Computed values

GeSiO4 (space group I41md, tetragonal)
functional: WC
effective mass of electrons: 0.37 m₀

orthorhombic SiSe2 (space group Ibam), +3% biaxial strain in the (100) plane, other dimensions held
functional: r²SCAN+D3(BJ)
effective mass of electrons: 0.75 m₀

TiSiC2 (space group P3m1, trigonal)
functional: LDA
effective mass of electrons: 0.88 m₀

Mg3CdZn4O8 (space group Pm), +2% uniaxial strain along [001]
functional: PBEsol+D3(BJ)
effective mass of electrons: 0.20 m₀

Mg2ZnCdO4 (space group P-4m2)
functional: RPBE
effective mass of electrons: 0.25 m₀

K6ZnTe4 (space group P63mc, hexagonal)
functional: GLLB-SC
effective mass of electrons: 0.39 m₀

HfSnS3Se (space group P3m1, trigonal), +2.4% uniaxial strain along [1-100]
functional: r²SCAN+rVV10
effective mass of electrons: 0.47 m₀

NaInTe2 (space group I4/mcm)
functional: PBEsol
effective mass of electrons: 0.23 m₀

SrCaTi2O6 (space group I-42m, tetragonal)
functional: r²SCAN+D3(BJ)
remark: doubtful
effective mass of electrons: 0.83 m₀

ScLaSi2O7 (space group C2, monoclinic)
functional: PBEsol
effective mass of electrons: 2.06 m₀

Al4P3As (space group Amm2, orthorhombic)
functional: PBE
effective mass of electrons: 0.31 m₀

perovskite thallium manganese fluoride, +1.5% uniaxial strain along [001]
functional: r2SCAN
remark: doubtful
effective mass of electrons: 0.48 m₀

TlYS2 (space group R-3m, rhombohedral), on the lattice of TlBiS2
functional: GLLB-SC
effective mass of electrons: 1.01 m₀

CaSrSn2O6 (space group P4/mmm)
functional: PBEsol
effective mass of electrons: 0.21 m₀

BaLaScO4 (space group I4mm, tetragonal)
functional: PBEsol
effective mass of electrons: 0.60 m₀

CdZnTe2 (space group P3m1, trigonal)
functional: PBE+D3(BJ)
effective mass of electrons: 0.08 m₀

ZnTe (space group P63mc), +1.5% uniaxial strain along [11-20]
functional: PBEsol
effective mass of electrons: 0.09 m₀
experiment: unstrained ZnTe (F-43m): electron mass 0.13 m_e

ScGaSb2 (space group P3m1, trigonal)
functional: SCAN
remark: doubtful
effective mass of electrons: 0.07 m₀

TeBr2 (tellurium dibromide) (space group P42/mnm, tetragonal)
functional: LDA
effective mass of electrons: 0.38 m₀

Mg3Al2N4 (space group C2/c)
functional: LDA
effective mass of electrons: 0.27 m₀

Sn4S2TeSe (space group Pm), +2.4% biaxial strain in the (001) plane
functional: LDA
effective mass of electrons: 0.28 m₀

SnHfSi2O8 (space group Imm2, orthorhombic)
functional: BLYP
effective mass of electrons: 0.35 m₀

MgZnO2 (space group P3m1, trigonal), -0.8% uniaxial strain along [0001]
functional: PBE
effective mass of electrons: 0.26 m₀

Ca5OTe4 (space group I4/mmm, tetragonal)
functional: LAK
effective mass of electrons: 0.50 m₀

Cd4Zn3S7 (space group Imm2)
functional: PBE
effective mass of electrons: 0.14 m₀

Pb2HfTiO6 (space group P4mm)
functional: PBE
remark: doubtful
effective mass of electrons: 0.94 m₀

Sc3AlIn2N6 (space group P31m, trigonal)
functional: PBEsol
effective mass of electrons: 0.23 m₀

Ga2AlN3 (space group Cmc21, orthorhombic), -2.4% biaxial strain in the (001) plane
functional: GLLB-SC
effective mass of electrons: 0.26 m₀

NaLiAs2Se4 (space group Cm, monoclinic), +1% uniaxial strain along [010]
functional: mBJ
effective mass of electrons: 0.14 m₀

Sr2ScNbO6 (space group Pmm2, orthorhombic)
functional: PBEsol
effective mass of electrons: 1.06 m₀

KCuCl2 (space group P4/mmm, tetragonal)
functional: AM05
effective mass of electrons: 0.32 m₀

B3 aluminum phosphide, on the lattice of GaP
functional: PBE
effective mass of electrons: 0.33 m₀